MgZnS2 (magnesium zinc sulfide) [P4/mmm] was studied in HSE06, where its theoretical band gap equals 0.78 eV.
Within PBE, CrTa3N4 (chromium tantalum nitride) [R-3m] is found to have a spin polarisation near the Fermi level of 2.09 % and a largest spin moment on one atom of 2.290 μB.
In the lab, unstrained AgInS2 (chalcopyrite, I-42d) shows a band gap of 1.9 eV. chalcopyrite AgInS2 [I-42d] (-1% biaxial strain in the (110) plane) was studied in r2SCAN+rVV10, where its theoretical band gap equals 0.78 eV.
Within PBEsol, Ca2Ta2O7 [Fd-3m] (remark: doubtful: it includes the strain energy of another functional's geometry) is found to have a formation energy of -3.07 eV per atom.
Within PBEsol, Li2ZnTiH8 (lithium zinc titanium hydride) [P-1] (+3% uniaxial strain along [001], other dimensions held) (remark: doubtful) is found to have a mean electron effective mass of 1.37 electron masses.
Within r2SCAN, SrTi2ZrO6 [P4/mmm] is found to have a volume of 11.6 Å³ per atom.
Within PBE+D3(BJ), B4N3As [Imm2] is found to have a density of states within about 0.2 eV of the Fermi level of 0.056 states/eV per atom.
Si2CN4 [Aea2] (+1.2% biaxial strain in the (001) plane) was studied in GFN1-xTB (tight binding), where its energy relative to the unstrained cell equals 4.145 meV/atom and its mean in-plane stress, positive in tension equals 3.842 GPa.
Within GLLB-SC, BaSrTi2O6 [P4/mmm] (+2.4% biaxial strain in the (100) plane) is found to have a mean electron effective mass of 0.84 electron masses.
intermetallic LuPtIn2 [P4/mmm] was studied in PBEsol, where its density of states within about 0.2 eV of the Fermi level equals 0.536 states/eV per atom and its mean Fermi velocity equals 6.964 10⁵ m/s.
As measured, LaInO3 (Pnma) has a = 5.941, b = 8.219, c = 5.725 Å (orthorhombic perovskite, single crystal, Pnma setting, on the paper's own axes). orthorhombic LaInO3 [Pnma] was studied in PBE, where its lattice constant a equals 6.011 Å, its lattice constant b equals 8.346 Å, its lattice constant c equals 5.770 Å, its density equals 6.923 g/cm³, its mean distance to the nearest neighbour equals 2.232 Å and its shortest distance from O to its first shell of neighbours equals 2.188 Å.
In2GaAlO6 (indium gallium aluminum oxide) [P-6m2] (+0.75% uniaxial strain along [0001]) was studied in PBE, where its volume equals 11.8 Å³ per atom.
Measurements on unstrained SiC (phase not stated) find an electron mass of 0.6 m_e. Within GFN1-xTB (tight binding), 33R-SiC (-3% uniaxial strain along [11-20]) is found to have a mean electron effective mass of 0.57 electron masses.
O3-type NaCoO2 was studied in PBEsol, where its mean electron effective mass equals 1.06 electron masses.
Within PBE0, RbCd4P3 (rubidium cadmium phosphide) [R-3m] is found to have a theoretical band gap of 1.21 eV.
RuCrCN [P63mc] (at 5 GPa) was studied in r2SCAN, where its lattice constant a equals 2.784 Å, its lattice constant c equals 10.75 Å, its density equals 8.243 g/cm³, its mean distance to the nearest neighbour equals 1.988 Å, its shortest distance from C to its first shell of neighbours equals 2.050 Å and its longest distance from C to its first shell of neighbours equals 2.122 Å.
CsFe2SiAs [I4mm] (+1.5% biaxial strain in the (001) plane) was studied in PBEsol, where its net magnetic moment equals 0.47 μB per atom.
Within r2SCAN, intermetallic Au5CuSn6 [P-3m1] (-0.8% biaxial strain in the (0001) plane) is found to have a strain normal to the (0001) plane of 0.557 %.
Within PBE+D3(BJ), WMoTe4 [Cm] (at 1 GPa) (remark: doubtful) is found to have a mean electronic relative permittivity of 18.05 and a long-wavelength refractive index (mean over directions) of 4.249.
Within PBEsol, Ga4Al2SbPAs4 [C2] (+2% biaxial strain in the (001) plane, other dimensions held) is found to have a hole mass (harmonic mean over directions) of 0.083 m_e, an energy relative to the unstrained cell of 8.284 meV/atom and a mean in-plane stress, positive in tension of 2.852 GPa.
Within PBE+D3(BJ), a nanosheet of InAl2GaSe6 (indium aluminum gallium selenide) (+3.6% biaxial strain in its plane) is found to have a mean electron effective mass of 0.20 electron masses.
Within r2SCAN+rVV10, L11 NiCu (at 3 GPa) (remark: doubtful) is found to have a density of states within about 0.2 eV of the Fermi level of 0.735 states/eV per atom and a spin polarisation near the Fermi level of -41.62 %.
CuPt-ordered InGaSb2 was studied in PBE+D3(BJ), where its elastic constant C44 equals 21.13 GPa, its Poisson's ratio (Hill average) equals 0.276, its Vickers hardness (empirical estimate) equals 3.524 GPa, its longitudinal speed of sound in a polycrystal equals 3.703 km/s, its transverse speed of sound in a polycrystal equals 2.061 km/s and its elastic Debye temperature equals 214.5 K.
Sr2HfZrO6 (strontium hafnium zirconium oxide) [P4/mbm] was studied in LAK (remark: doubtful: it includes the strain energy of another functional's geometry), where its energy relative to the I4/m order equals 0.267 meV/atom.